Formula & System & Method & Calculated band gap [eV] & lab value \\
\hline
β-lead fluoride & - & WC & 4.32 & band gap 5.84 eV (298 K, reflectance) \\
wurtzite cadmium sulfide(11-20) & 8.4 Å film & PW91 & 1.86 & bulk CdS (greenockite, P63mc): band gap 2.4 eV \\